Co6Ni2SiGe3 (Pm) was studied in DFT-r2SCAN, where its formation energy equals -0.16 eV per atom.
Experiment gives InGaO3 (P63/mmc) a = 3.31, c = 12.039 Å (database record of J. Inorg. Nucl. Chem. 30). hexagonal InGaO3 was studied in DFT (LDA), where its lattice constant a equals 3.300 Å and its lattice constant c equals 11.95 Å.
Within HSEsol, a (0001) slab of ScCd3 intermetallic (≈10 Å thick, Cd → Zn substitution at the outermost Cd sites) (remark: doubtful: this k-mesh is coarse for a metal) is found to have a work function of 4.04 eV.
Within DFT (LDA), a (101) slab of tetrataenite (NiFe) (8.2 Å slab) is found to have a work function of 5.04 eV.
Within DFT-PBEsol, a (0001) slab of Bi (≈8 Å thick, Bi → In substitution at the outermost Bi sites) is found to have a mean distance to the nearest neighbour of 2.938 Å, a height between the outermost atoms of 4.941 Å and a distance from a replaced site to the nearest atom of the rest of the film of 2.938 Å.
Within DFT-PBE, D03 Mg3Pr (remark: not the ground state) is found to have a bulk modulus of 39 GPa.
TiMn2B6 (R-3m) was studied in DFT-PBE, where its formation energy equals -0.51 eV per atom.
cubic europium telluride (EuTe) (Fm-3m) was studied in DFT-PBE (remark: doubtful), where its density of states within about 0.2 eV of the Fermi level equals 0.045 states/eV per atom and its spin polarisation near the Fermi level equals 97.33 %.
monoclinic GaB3N3As (Cm) was studied in HSE06@PBE, where its theoretical band gap equals 1.24 eV.
trigonal Pb2CdS2Se(10-10) surface (P-3m1) (10.7 Å slab) was studied in DFT-PBEsol, where its mean distance to the nearest neighbour equals 2.707 Å, its distance between the film's outermost nuclei equals 9.157 Å and its shortest distance between two atoms equals 2.532 Å.
A neutral vacancy on the Co sublattice (site 1 of 2) in orthorhombic cobalt nickel silicide (Co3NiSi8) (Cmmm) (24-atom host supercell) was studied in DFT-PBEsol, where its density of states within about 0.4 eV of the Fermi level equals 0.264 states/eV per atom.
Within DFT-PBEsol, a neutral vacancy on the Sb sublattice in tetragonal Th2SbN2 (I4/mmm) (25-atom supercell at -2% (001) epitaxial strain) is found to have a mean outward shift of the defect site's first shell of neighbours of -0.025 Å and a largest shift of a host atom of 0.109 Å.
Within HSE06@PBE, an atomically thin sheet of Sb2S2BrI is found to have an ionization energy of 6.05 eV.
rhombohedral Cd5S2SeTe2 (R3m) was studied in SevenNet-l3i5 (machine-learned potential), where its bulk modulus equals 41 GPa.
The (001) surface of Ba2MnO3 (C2/c) (12.7 Å film) was studied in rigid-ion Morse (force field) (remark: not the ground state), where its surface energy equals 0.88 J/m².
O-site N in a sheet of thallium oxide (Tl2O) (x_N = 25%) was studied in DFT-PBEsol (remark: doubtful: the moment doesn't fit the electron count, so bands are partly filled on this k-mesh), where its net spin moment of the cell equals 0.844 μB and its largest spin moment on one atom equals 0.500 μB.